Ca4Bi2O (space group I4/mmm, no. 139)
functional: evGW0@r2SCAN
theoretical E_g^dir: 2.232 eV

HfO2 (space group Pca21, no. 29), +2% biaxial strain in the (100) plane
functional: hybrid DFT (HSE06)
theoretical E_g^dir: 6.187 eV
observed: unstrained HfO2 (monoclinic, P21/c): smallest direct gap = 5.61 eV (powder, 300 K, diffuse reflectance)